Calculated properties

DFT (PBEsol) run on MgCu2 (Fd-3m) (remark: without LO-TO splitting) finished: highest zone-center phonon = 314 cm-1
PET-OMAD-S (machine-learned potential) run on osmium diboride (P6_3/mmc, no. 194) (remark: without LO-TO splitting) finished: highest zone-center phonon = 699 cm-1
DFT (LDA) run on TiSiC2 (P3m1, no. 156) (remark: without LO-TO splitting) finished: highest zone-center phonon = 731 cm-1
DFT (PBEsol) run on YScN2 (R3m, no. 160), at the lattice parameters of ScInN2 (remark: without LO-TO splitting) finished: highest zone-center phonon = 653 cm-1
SevenNet-l3i5 (machine-learned potential) run on cubic scandium mononitride, (001) biaxial strain, ε = +2.25% (remark: without LO-TO splitting) finished: highest zone-center phonon = 333 cm-1 [experimental value: ScN (Fm-3m): highest zone-centre phonon = 340.7 cm⁻¹ (film, spectroscopic ellipsometry)]
WC run on B3 aluminium phosphide, (110) biaxial strain, ε = -1.6% (remark: without LO-TO splitting) finished: highest zone-center phonon = 449 cm-1 [experimental value: unstrained AlP (F-43m): zone-centre TO phonon = 54.6 meV (300 K)]
PET-MAD-S 1.6 (machine-learned potential) run on Nb2ZrCN2 (I4/mmm, no. 139) (remark: without LO-TO splitting) finished: highest zone-center phonon = 617 cm-1
DFT (PBEsol) run on WMoC (Pmn2_1, no. 31) (remark: without LO-TO splitting) finished: highest zone-center phonon = 711 cm-1